Calculated properties

Crystal  Symmetry  System  Functional  Remark  V/N [A^3/atom]  observed
rutile TiO$_{2}$  P4$_{2}$/mnm  -  DFT (PBEsol)  -  10.4  volume = 10.39 Å³/atom (300 K, diffraction)
RuGeSi  P-62m  -  vdW-DF3-opt1  -  14.7  -
MnCaF$_{6}$  R-3  +1.5% biaxial strain parallel to (0001)  r2SCAN+rVV10  doubtful: it relaxed to a cell whose proportions differ from the given one's by over 8%  13.3  -
monoclinic Cu$_{2}$GeS$_{3}$  Cc  -1.5% biaxial strain parallel to (001)  DFT (PBEsol)  -  17.6  -
ordered Zr$_{0.5}$Ti$_{0.5}$Si  Amm2  -  hybrid DFT (HSE06)  -  16.1  -
TeP$_{2}$O$_{6}$F$_{2}$  P-3  +1% biaxial strain parallel to (0001)  rVV10  -  14.7  -
CdI2-type SnSe$_{2}$  -  -  DFT-LDA  -  24.7  volume = 25.64 Å³/atom (diffraction)
CdN$_{6}$  C2  -  PET-OMAD-S (machine-learned potential)  -  14.8  -
InSb-I  -  -  DFT (r2SCAN)  -  35.2  volume = 33.85 Å³/atom (diffraction)
Zn$_{3}$GeN  Pm-3m  -  DFT (r2SCAN)  -  14.1  -
NiPdZn10  C2/m  -  PET-OMat-S (machine-learned potential)  -  14.1  -
AlBNP  P3m1  +0.75% biaxial strain parallel to (0001)  DFT (PBEsol)  -  11.6  -
In$_{3}$AuCo  P3m1  external pressure of 6 GPa  optB86b-vdW  -  18.7  -
NiZnSrSi$_{2}$N  F222  -  DFT (PBEsol)  -  15.3  -
ZnCoRuHf  F-43m  -  OFR2  -  14.0  -
GaRh$_{7}$  Fm-3m  -  r2SCAN+rVV10  -  13.6  -